Computed values

Formula & Space group & Case & Method & Calculated minimum direct band gap [eV] & measured \\
\hline
In$_{2}$NP & #156 & (11-20) facet, film 3.8 angstroms in thickness & LDA & 1.667 & - \\
molybdenum sulfoselenide (MoSeS) & #164 & - & HSE06@PBE & 2.201 & - \\
HfSSe & #156 & 2D slab, N = 5 layers & LDA & 1.411 & - \\
rock-salt stannous selenide & #225 & - & HSEsol & 0.183 & SnSe (orthorhombic (GeS-type, Pnma)): smallest direct gap 1.07 eV (single crystal, 20 K, photoreflectance) \\
ordered W$_{0.5}$Mo$_{0.5}$Te$_{2}$ & #51 & 2D slab, N = 3 layers & LDA & 0.921 & - \\
SrCl2 & Pnnm & (100) surface, 13.2 Å film & r2SCAN+D3(BJ)-ATM & 5.786 & bulk SrCl2 (Fm-3m): band gap 7.5 eV (Cl K and L2) \\
ordered ZnSe$_{0.8}$Te$_{0.2}$ & #119 & - & LDA & 0.834 & - \\
CdI2-type MgI2 & P-3m1 & sheet, 1 layer & GLLB-SC & 6.700 & - \\
SnGeS2 & Pmc21 & sheet, 3 layers & HSE06@PBE & 1.432 & - \\
hexagonal tripotassium antimonide & - & (0001) facet, film 5.3 angstroms in thickness & LDA & 0.616 & K3Sb (hexagonal, Na3As type, P63/mmc): band gap 1.1 eV (n-type) \\
ordered Zr$_{0.5}$Ti$_{0.5}$O$_{2}$ & #18 & (010) facet, film 10.3 angstroms in thickness & PBE & 2.906 & bulk Zr0.5Ti0.5O2 (alloy, Pbcn): band gap 3.65 eV (diffuse reflectance at room temperature) \\
ordered Cd$_{0.75}$Zn$_{0.25}$S$_{0.25}$Se$_{0.75}$ & #8 & - & WC & 0.757 & - \\